{"compound": "lutetium aluminum gallium oxide (LuAl2GaO6)", "space_group": "R3, #146", "method": "PBEsol", "CBM effective mass [m_0]": 0.36}
{"compound": "ordered Ge1.5Si1.5N4", "space_group": "P-6, #174", "system": "uniaxial [1-100] strain of +3%, laterally clamped", "method": "PET-OMat-S (machine-learned potential)", "strain energy per atom [meV/atom]": 10.48, "uniaxial stress (+ tensile, − compressive) [GPa]": 9.617}
{"compound": "ScB7P8", "space_group": "P-6m2, #187", "method": "PBE+D3(BJ)", "volumetric mass density [g/cm^3]": 2.418, "mean nearest-neighbor separation [Å]": 1.905, "lattice constant a [Å]": 6.703, "lattice constant c [Å]": 6.503, "mean bond length between the Sc site and its 3 nearest neighbours [Å]": 2.229}
{"compound": "CdSnCl4", "space_group": "C2/m", "system": "on the lattice of PbSnCl4", "method": "LDA", "CBM effective mass [m_0]": 0.88}
{"compound": "niobium tungsten tantalum germanide (NbWTa2Ge8)", "space_group": "Pmmm, #47", "method": "AM05", "formation enthalpy [eV/atom]": -0.23}
{"compound": "magnesium manganese oxide (Mg3MnO4)", "space_group": "C2/m, #12", "system": "+0.75% axial strain in the [001] direction", "method": "PBEsol", "lattice constant a [Å]": 10.02, "unit-cell edge length b [Å]": 2.993, "lattice constant c [Å]": 5.272, "volumetric mass density [g/cm^3]": 4.096, "mean nearest-neighbor separation [Å]": 2.112, "shortest Mg–neighbor distance in the first coordination shell [Å]": 2.090}
{"compound": "Cu2CoSnSe4", "space_group": "I-42m", "system": "+2.4% biaxial strain in the (110) plane", "measured": "unstrained Cu2CoSnSe4 (I-42m): volume = 22.72 Å³/atom (diffraction)", "method": "PET-OMat-S (machine-learned potential)", "volume per atom [A^3/atom]": 23.8}
{"compound": "niobium tungsten oxide (NbWO5)", "space_group": "Amm2, #38", "method": "LAK", "DOS within ~0.2 eV of E_F [states/eV per atom]": 0.529}